DFT results

1. CoTaBaO6 [P312, #149], up-up-down magnetic order: HSE06 total magnetic moment per atom 0.1 μB per atom
2. PdFe [Pmma, #51]: r²SCAN total magnetic moment per atom 1.7 μB per atom; vs experimental value: Fe0.5Pd0.5 (alloy, Fm-3m): saturation moment per atom 1.586 μB
3. Pd6FeSb [P4/mmm, #123], under biaxial strain of +3% in the (001) plane, other dimensions fixed: PBEsol total magnetic moment per atom 0.6 μB per atom
4. NiCo2SrF8 [P2/m, #10]: PBEsol+SOC (remark: not the ground state) total magnetic moment per atom 0.7 μB per atom
5. InNiPd2 [P4/mmm, #123]: r2SCAN+SOC total magnetic moment per atom 0.2 μB per atom
6. Cr2Te2BrI [Pmm2, #25], opposite spins on successive (110) layers: HSE03 total magnetic moment per atom 0.0 μB per atom
7. Ni7Pt [P-6m2, #187], uniaxially strained by +0.5% along [11-20]: PBEsol total magnetic moment per atom 0.6 μB per atom
8. MgV2O5 [Cmcm], at 3 GPa: r²SCAN total magnetic moment per atom 0.2 μB per atom
9. Ni3RuCu3Mo [Amm2, #38]: vdW-DF total magnetic moment per atom 0.2 μB per atom
10. Ga4Mn3PdY2 [P-4m2, #115]: r²SCAN total magnetic moment per atom 1.1 μB per atom
11. VKS2O8 [C2/m, #12]: mBEEF total magnetic moment per atom 0.2 μB per atom
12. Mn2Ge [P63/mmc], +2.25% biaxial strain in the (0001) plane, other dimensions held: optPBE-vdW total magnetic moment per atom 1.4 μB per atom
13. Ni2FeSe4 [C2/m, #12], up-up-down magnetic order: HSE06 total magnetic moment per atom 0.0 μB per atom
14. Cu3Au-type Ni3Pt, uniaxially strained by -1.5% along [110]: PBEsol total magnetic moment per atom 0.6 μB per atom; vs experimental value: unstrained Ni3Pt (Cu3Au type (L1_2), ordered, Pm-3m): saturation moment per atom 0.38 μB (annealed, ordered; extrapolated to 0 K)
15. Na2FeH4 [I4/mmm]: PBEsol+SOC (remark: doubtful) total magnetic moment per atom 0.1 μB per atom
16. MnCsBr3 [Pm-3m, #221]: GAM total magnetic moment per atom 0.0 μB per atom
17. NdNaO2 [R-3m, #166], at p = 3 GPa: optPBE-vdW total magnetic moment per atom 0.8 μB per atom
18. BiMnLiO [Pmma, #51]: LDA total magnetic moment per atom 0.0 μB per atom
19. FeRhAu [P4/nmm]: rMS-RPBEl total magnetic moment per atom 1.0 μB per atom
20. ZnNi6Ti [P-6m2, #187]: r²SCAN total magnetic moment per atom 0.1 μB per atom
21. Ni4PdCo2Fe [P-4m2, #115]: optPBE-vdW total magnetic moment per atom 1.1 μB per atom
22. Fe2TeSe6 [P42/mnm, #136]: PBEsol total magnetic moment per atom 0.4 μB per atom
23. Co3Pd [P63/mmc], spins alternating (0001) planes: r²SCAN total magnetic moment per atom 0.0 μB per atom
24. TiWHf2O8 [C222, #21]: HSE06 total magnetic moment per atom 0.2 μB per atom